DFT results

tetragonal Sr₂NiTaO₆ (I4/m)
functional: DFT (r2SCAN)
atomic volume: 12.0 Å3/atom

triclinic NiMn₂Cl₆ (P-1)
functional: DFT-PBE
atomic volume: 21.1 Å3/atom

Li2Ta2Se3S (P3m1)
functional: DFT (r2SCAN)
atomic volume: 17.4 Å3/atom

monoclinic NaLu₂RuO₆ (P2₁/c)
functional: DFT (r2SCAN)
atomic volume: 11.8 Å3/atom

Li2AgNbO4 (I-42m)
functional: DFT (r2SCAN)
atomic volume: 12.7 Å3/atom

triclinic Ba₃Fe₄MoO₁₂ (P1)
functional: r2SCAN+U
atomic volume: 16.7 Å3/atom

monoclinic CsInP₂ (P2₁)
functional: r2SCAN+rVV10
atomic volume: 30.7 Å3/atom

triclinic (C₄H₈O₄)Cl₂ (P-1)
functional: r2SCAN+D4
atomic volume: 10.7 Å3/atom

Ca2CoFeO6 (P21/c)
functional: r2SCAN+U
atomic volume: 10.6 Å3/atom

rhombohedral CsNF₆ (R-3m)
functional: DFT (r2SCAN)
atomic volume: 16.0 Å3/atom

monoclinic YScAl₂O₆ (C2/c)
functional: DFT-PBE
atomic volume: 12.0 Å3/atom

rhombohedral BaPbF₆ (R-3)
functional: DFT (r2SCAN)
atomic volume: 15.0 Å3/atom
measured: BaPbF6 (R-3m): volume = 15.08 Å³/atom (diffraction)

rhombohedral LaIF₂ (R-3m)
functional: r2SCAN+D4
atomic volume: 22.4 Å3/atom

Rb3LuCl6 (P21/c)
functional: r2SCAN+rVV10
atomic volume: 32.4 Å3/atom

monoclinic KSeH (P2₁/m)
functional: DFT (r2SCAN)
atomic volume: 25.8 Å3/atom

hexagonal Pt₂HfSn (P6₃/mmc)
functional: DFT-PBE
atomic volume: 19.0 Å3/atom